Ti2AgAl3 (space group P3m1)
functional: PBEsol
density of states within about 0.4 eV of the Fermi level: 0.705 states/eV per atom

Mg3Y3Cu2Ga (space group P-62m), (10-10) surface, 6.4 Å film
functional: HISS
remark: doubtful: it includes the strain energy of another functional's geometry
surface energy: 1.3 J/m²

Pt2Si (space group P31m), Ni substituting for Pt (11-fold site), 1 in 18
functional: HSE12
density of states within about 0.4 eV of the Fermi level: 0.127 states/eV per atom

RhFe₂Cr (space group #139), (1 0 0) surface, d_slab = 7.2 Å
functional: r2SCAN
remark: doubtful
density of states within about 0.2 eV of the Fermi level: 0.816 states/eV per atom
spin polarisation near the Fermi level: -25.89 %
largest spin moment on one atom: 3.913 μB

Mo₄TaS₁₀ (space group #8), neutral S vacancy defect (VS) (site 5 of 10), 30-site supercell, all Δμ = 0 relative to the elemental phases
functional: rev-vdW-DF2
remark: doubtful: it includes the strain energy of another functional's geometry
formation energy: 3.4 eV

Al₈AgY₂ (space group #123), neutral Al vacancy defect (VAl) (site 1 of 3), 33-site supercell, all Δμ = 0 relative to the elemental phases
functional: mBEEF
remark: doubtful: it includes the strain energy of another functional's geometry
formation energy: 1.0 eV

MoTiC (space group #160), (112̄0) surface, d_slab = 9.1 Å
functional: HISS
work function: 3.3 eV

ilmenite-type magnesium metasilicate, substitutional Cr impurity at the Si site (CrSi), 1 of 8 replaced
functional: PBEsol+U
net spin moment of the cell: 2 μB
largest spin moment on one atom: 2.171 μB

PtZrSi (space group #189)
functional: PBEsol
volume: 16 Å³ per atom
experiment: PtZrSi (Pnma): volume 16.17 Å³/atom (295 K, diffraction)

Al₃Mn (space group #139), substitutional Ga impurity at the Al site (GaAl) (site 1 of 2), 1 of 27 replaced
functional: HSE06
remark: doubtful: it includes the strain energy of another functional's geometry
substitution energy: 0.1 eV

Ag2HgGeS4 (space group I-42m), Se substituting for S, 1 in 16
functional: r2SCAN+rVV10
substitution energy: 0.2 eV

CuNa₂Cl₃ (space group #139)
functional: LDA
computed band gap: 1.1 eV